Simulation summary

With BLYP, we obtain for Cs2SrF4 in I4/mmm (-1% biaxial strain in the (001) plane) a volume per atom of 25.5 A^3/atom. Calculations on tetragonal Ga4PAs2Sb in I-4 (-3% uniaxial deformation along [110]) with SevenNet-0 (machine-learned potential) yield a volume per atom of 23.9 A^3/atom. Calculations on tetragonal CdZn3O4 in P-4m2 with SCAN0 yield a volume per atom of 12.7 A^3/atom. With DFT-PBEsol, we obtain for tetragonal scheelite bismuth vanadium tetraoxide ((110) plane strained biaxially by -3%) a volume per atom of 12.2 A^3/atom. In experiments on unstrained BiVO4 (Pbcn), the volume is 13.46 Å³/atom (diffraction). With r2SCAN-L, we obtain for Sc2Ag3 in I4/mmm a volume per atom of 19.4 A^3/atom. With r2SCAN+rVV10, we obtain for τ-manganese aluminum in P4/mmm a volume per atom of 13.3 A^3/atom. Calculations on Ta2CB in P-3m1 with DFT-HSE06 yield a volume per atom of 12.3 A^3/atom. Calculations on In5As2Sb3 in R-3m with HSE12 yield a volume per atom of 25.8 A^3/atom.